According to PBEsol, BiCaCs (P4/nmm) (at p = 3 GPa) has a volume of 38.4 Å³/atom.

At the LDA level, NiRuHfSi2 (Cccm) shows a volume of 13.9 Å³/atom.

At the HSE06 level, AlAgRu3Ta3 (Pmm2) shows a volume of 15.6 Å³/atom.

According to r²SCAN, Cd2Ga2O5 (R3m) has a volume of 12.7 Å³/atom.

According to PBEsol, ordered In0.5Ga0.5Bi (Amm2) has a volume of 34.6 Å³/atom.

According to SevenNet-0 (machine-learned potential), Rh4Co (I4/m) has a volume of 13.6 Å³/atom.

At the PBEsol level, MoZr2Si2 (P4/mbm) shows a volume of 16.8 Å³/atom.

At the r2SCAN+SOC level, La2SiO2 (I4/mmm) shows a volume of 22.3 Å³/atom.

According to OFR2, Ag2Pt5Zr (I4/mmm) has a volume of 16.0 Å³/atom.

According to PBEsol, LiS8 (Cm) (at p = 3 GPa) has a volume of 18.7 Å³/atom.

At the PBEsol level, Zn3Au2Ni3 (P-4m2) (-0.75% uniaxial deformation along [001]) shows a volume of 13.0 Å³/atom.

At the SevenNet-0 (machine-learned potential) level, ZrCr4Se8 (P-3m1) ((0001) biaxial strain, ε = +1.5%) shows a volume of 21.8 Å³/atom.

According to PBEsol, FeLiN (Pmn21) has a volume of 9.3 Å³/atom.

According to EAM (force field), Co2FeTi2 (Immm) (-1% uniaxial deformation along [001]) has a volume of 14.1 Å³/atom.

According to OFR2, GaZnCo2Ir2Ti2 (P-4m2) has a volume of 13.1 Å³/atom.

At the PBEsol level, LaPtAlGe (Cmcm) (+1% uniaxial strain along [010]) shows a volume of 20.6 Å³/atom.

At the GFN1-xTB (tight binding) level, pyrite-type SiN2 ((001) biaxial strain, ε = +2.4%) shows a volume of 8.0 Å³/atom.

According to r2SCAN+SOC, Ta3Ru4Zn (R-3m) has a volume of 15.1 Å³/atom.

According to optB86b-vdW, SnSr3S (Pm-3m) has a volume of 35.3 Å³/atom.

At the mBEEF level, YCo (Cmcm) (-2% uniaxial strain along [100]) shows a volume of 20.0 Å³/atom.

At the LDA level, Pd6Si (P4/mmm) (at p = 2 GPa) shows a volume of 14.2 Å³/atom.

At the PET-OMat-S (machine-learned potential) level, InRhCe (P-62m) ((0001) biaxial strain, ε = +0.75%) shows a volume of 22.3 Å³/atom.

At the HISS level, HfPdCu (I4mm) shows a volume of 16.0 Å³/atom.

According to rSCAN, NiFe3N4 (P-43m) has a volume of 9.4 Å³/atom.

At the MACE-MPA-0 (machine-learned potential) level, Sc6RuTe2 (P-62m) (-0.75% uniaxial strain along [1-100]) shows a volume of 22.4 Å³/atom.

At the PBEsol level, CdScCsCl6 (P312) shows a volume of 32.5 Å³/atom.

Experimentally, unstrained CdTe (F-43m) has a volume of 34.01 Å³/atom (diffraction). At the MACE-MPA-0+D3(BJ) (machine-learned potential) level, wurtzite CdTe (P63mc) (-0.8% biaxial strain in the (10-10) plane) shows a volume of 34.9 Å³/atom.

In the lab, InCl (P213) shows a volume of 29.56 Å³/atom (diffraction). At the WC level, InCl (Fm-3m) shows a volume of 30.7 Å³/atom.

According to PBEsol, ordered CdBe2Se1.5Te1.5 (P3m1) ((0001) biaxial strain, ε = +1.6%) has a volume of 23.6 Å³/atom.

At the r²SCAN level, Sn4S3Te (Cmmm) (at 4 GPa) shows a volume of 24.7 Å³/atom.

At the r²SCAN level, CaCr2O5 (P21/m) (remark: not the ground state; doubtful: this method may have relaxed the cell to another structure than the given one) shows a volume of 12.2 Å³/atom.

According to r²SCAN, ordered Hg0.25Zn0.75S0.5Se0.5 (R3m) ((0001) biaxial strain, ε = +1%) has a volume of 22.9 Å³/atom.